Calculated properties

crystal, space group, case, functional, remark, result, measured
SnHfS4, -, two-dimensional structure, GW (G0W0 from r²SCAN), -, computed width of the largest electronic gap close to EF 2.780 eV; computed energy gap between occupied and unoccupied states 2.780 eV, -
W2CuCaO8, P-1, "neutral Cu_W center, 36-atom supercell", HSE, doubtful, computed width of the largest electronic gap close to EF 1.894 eV, -
CdPb4S5, Immm, -, HSE, -, computed width of the largest electronic gap close to EF 1.057 eV; computed energy gap between occupied and unoccupied states 1.057 eV, -
Ruddlesden-Popper TiSr2O4, I4/mmm, -, HSE, -, computed width of the largest electronic gap close to EF 3.520 eV; computed energy gap between occupied and unoccupied states 3.520 eV, "band gap 3.33 eV (Ruddlesden-Popper n=1 layered perovskite, tetragonal, powder, UV-Vis diffuse reflectance)"
TlCdSbBr6, P312, -, CAM-B3LYP, -, computed width of the largest electronic gap close to EF 5.861 eV; computed energy gap between occupied and unoccupied states 5.861 eV, -
In8Te3Se4S, P3m1, -, HSE06+D3(BJ), -, computed width of the largest electronic gap close to EF 0.832 eV; computed energy gap between occupied and unoccupied states 0.832 eV, -
AlGa7TeSe7, P3m1, "neutral Te_Se center (site 7 of 7), 48-atom supercell", HSE12s, -, computed width of the largest electronic gap close to EF 1.373 eV; computed energy gap between occupied and unoccupied states 1.373 eV, -
AlGaInN3, Cc, "Hg_In center, 1 out of 6", LDA, -, computed width of the largest electronic gap close to EF 1.426 eV, -
HgCd4SeTe4, I-4, "P_Te center, 1 out of 12", r²SCAN, -, computed width of the largest electronic gap close to EF 0.813 eV; computed energy gap between occupied and unoccupied states 0.000 eV, -
MgZn7S5Te3, Cm, "Bi substituting for S (site 4 of 5), 1 in 10", LDA, "doubtful: the moment doesn't fit the electron count, so bands are partly filled on this k-mesh", computed width of the largest electronic gap close to EF 0.378 eV; computed energy gap between occupied and unoccupied states 0.000 eV, -
RbSb, P212121, "Bi_Sb center (7-fold site), 1 out of 16", SCAN0, -, computed width of the largest electronic gap close to EF 1.891 eV; computed energy gap between occupied and unoccupied states 1.891 eV, undoped RbSb (P212121): band gap 0.88 eV
CrCsTe2, R3m, "neutral V_Te center (site 1 of 2), 28-atom supercell", HSEsol, -, computed width of the largest electronic gap close to EF 0.505 eV; computed energy gap between occupied and unoccupied states 0.000 eV; net spin magnetisation per cell 23 μB; highest spin moment of any atom 3.711 μB, -